Within PET-MAD-S 1.6 (machine-learned potential), CsCl-type PdIn (at 5 GPa) is found to have an atomic volume of 17 Å3/atom.
Within PBE, Ti3Sb (space group Pm-3n) (-1.6% uniaxial strain along [001]) is found to have a ρ of 6.248 g/cm³, a mean distance to the closest neighbouring atom of 2.662 Å, a shortest center-to-vertex distance in the Sb coordination polyhedron of 2.888 Å, a maximum first-shell Sb–neighbour separation r_max of 2.925 Å and a ⟨ε⊥⟩ of 0.464 %.
Within PBEsol, ZnNiTe2 (space group P-3m1) is found to have a DOS near EF (about ±0.2 eV) of 0.580 states/eV per atom and a ⟨vF⟩ of 6.137 10⁵ m/s.
Within PBE0@PBE, Al3As2Sb (space group P3m1) is found to have a calculated lowest direct bandgap of 1.710 eV.
A 2D form of ReSeTe was studied in r²SCAN (remark: doubtful), where its electron work function equals 3.6 eV.
KSn4P3O12 (space group R3c) (+1.2% biaxial strain in the (0001) plane) was studied in revTPSS, where its harmonic average of the effective mass of holes over crystal directions equals 2.359 m₀.
Within PET-OMAD-S+D3(BJ) (machine-learned potential), ordered Sn0.75Si0.25S0.5Se1.5 (space group P-3m1) is found to have a Voigt–Reuss–Hill shear modulus of 23.11 GPa, a polycrystalline Young's modulus (Hill) of 59.31 GPa, an elastic stiffness c11 of 116.9 GPa, an elastic stiffness c12 of 39.75 GPa, an elastic stiffness c13 of 28.98 GPa and an elastic stiffness c33 of 41.29 GPa.
Ni3Cu3Sn2 (space group Pmm2) was studied in PBE, where its DOS near EF (about ±0.2 eV) equals 0.518 states/eV per atom.
Within LDA, Zn3SSeTe (space group Imm2) is found to have an enthalpy of formation of -0.5 eV atom⁻¹.
Hf2VN3 (space group P-3m1) (-2.4% biaxial strain in the (11-20) plane) was studied in r²SCAN, where its DOS near EF (about ±0.4 eV) equals 0.400 states/eV per atom, its total energy per atom referenced to zero strain equals 15.43 meV atom⁻¹ and its mean in-plane stress σ∥ (positive = tensile) equals -11.37 GPa.
Within r²SCAN, Hf6O (space group P-31c) (+2% biaxial strain in the (0001) plane) is found to have an atomic volume of 20 Å3/atom.
full-Heusler NbFe2Al (-1.5% biaxial strain in the (001) plane) was studied in PET-OMat-S (machine-learned potential), where its total energy per atom referenced to zero strain equals 8.367 meV atom⁻¹ and its mean in-plane stress σ∥ (positive = tensile) equals -7.039 GPa.
HfTaCSi (space group R3m) was studied in PBE, where its enthalpy of formation equals -0.6 eV atom⁻¹.
Within PBEsol, Fe2PtPd3Ni2 (space group Amm2) is found to have an atomic volume of 13 Å3/atom.
Within PET-OMat-S (machine-learned potential), Ni2InSb (space group Pmma) (remark: without LO-TO splitting) is found to have a top zone-centre optical mode of 254 cm^-1.
hexagonal WC (-1% biaxial strain in the (0001) plane) was studied in PBE, where its a-axis length equals 2.895 Å, its c-axis length equals 2.861 Å, its ρ equals 15.66 g/cm³, its mean distance to the closest neighbouring atom equals 2.200 Å, its shortest center-to-vertex distance in the W coordination polyhedron equals 2.200 Å and its maximum first-shell W–neighbour separation r_max equals 2.200 Å. When unstrained WC (P-6m2) is measured, the density is 15.7 g/cm³ (pore-free). When unstrained WC (δ-WC, hexagonal, P-6m2) is measured, a = 2.906, c = 2.839 Å (298 K).
Within rev-vdW-DF2, rhombohedral graphite (C) (space group R-3m) (started as C2/m) is found to have a K0 of 159 GPa. In the lab, C (diamond, Fd-3m) shows a bulk modulus of 443 GPa.
Within r²SCAN+D3(BJ), PBr3 (space group P63) (+0.5% biaxial strain in the (0001) plane) is found to have a lattice strain perpendicular to the (0001) planes of -0.618 %.
A 2D form of Sb2SeTe2 was studied in LDA, where its softest optical mode frequency at q = 0 (negative if unstable) equals 51.76 cm^-1.
Within r²SCAN, CeMo2CSi2 (space group P4/mmm) (remark: doubtful) is found to have a DOS near EF (about ±0.2 eV) of 0.725 states/eV per atom.
Ag2Co2AlGaO6 (space group Pmm2) (no spin) was studied in PBEsol (remark: doubtful: it includes the strain energy of another functional's geometry), where its ΔE vs. the FM-initialized calculation equals 327.9 meV per Co atom.
rhombohedral LaGaO3 (started as R3c) was studied in vdW-DF-cx, where its total energy with respect to the R-3c structure equals 0.00 meV atom⁻¹.
LiBS2 (space group R3m) was studied in HSE06@PBE, where its calculated Eg equals 2.0 eV.
Within PET-OMAD-S (machine-learned potential), a sheet of InTe (-1% biaxial strain in its plane) is found to have a total energy per atom referenced to zero strain of 1.397 meV atom⁻¹ and an avg. in-plane σ2D (tension > 0) of -0.571 N/m.
FeNiP (space group P-62m) was studied in PBE, where its ρ equals 7.343 g/cm³, its mean distance to the closest neighbouring atom equals 2.233 Å, its a-axis length equals 5.783 Å, its c-axis length equals 3.408 Å and its average nearest-neighbor distance at the 11-coordinate Fe site equals 2.542 Å.
Within optB88-vdW, NbWS3Se (space group C2/m) (-0.75% biaxial strain in the (100) plane) (remark: doubtful) is found to have a DOS near EF (about ±0.4 eV) of 0.473 states/eV per atom.
Within LDA, BAlAsSb (space group Pmm2) (+1.5% uniaxial strain along [010]) is found to have a DOS near EF (about ±0.2 eV) of 0.045 states/eV per atom, a total energy per atom referenced to zero strain of 2.070 meV atom⁻¹ and a uniaxial stress (+ tensile, − compressive) of 2.094 GPa.
Within PBE+D3(BJ), Zr3S2Se4 (space group C2/m) (remark: doubtful: the gap is so narrow that the bands may be inverted) is found to have an electron effective mass of 0.45 m₀.
Within SCAN, CaCuO2 (space group P4/mmm) is found to have an atomic volume of 12 Å3/atom.
Within PBEsol, ReMn3Zn4 (space group P4/mmm) is found to have a net magnetic moment μ of 1.2 Bohr magnetons per atom.
Within PBE, ordered Ta0.5Nb0.5As0.25P0.75 (space group C2) (+2% uniaxial strain along [100]) (remark: doubtful) is found to have a DOS near EF (about ±0.2 eV) of 0.105 states/eV per atom.
ScTaBi2Cl2 (space group P2/m) was studied in PBE (remark: doubtful: it includes the strain energy of another functional's geometry), where its enthalpy of formation equals -0.5 eV atom⁻¹.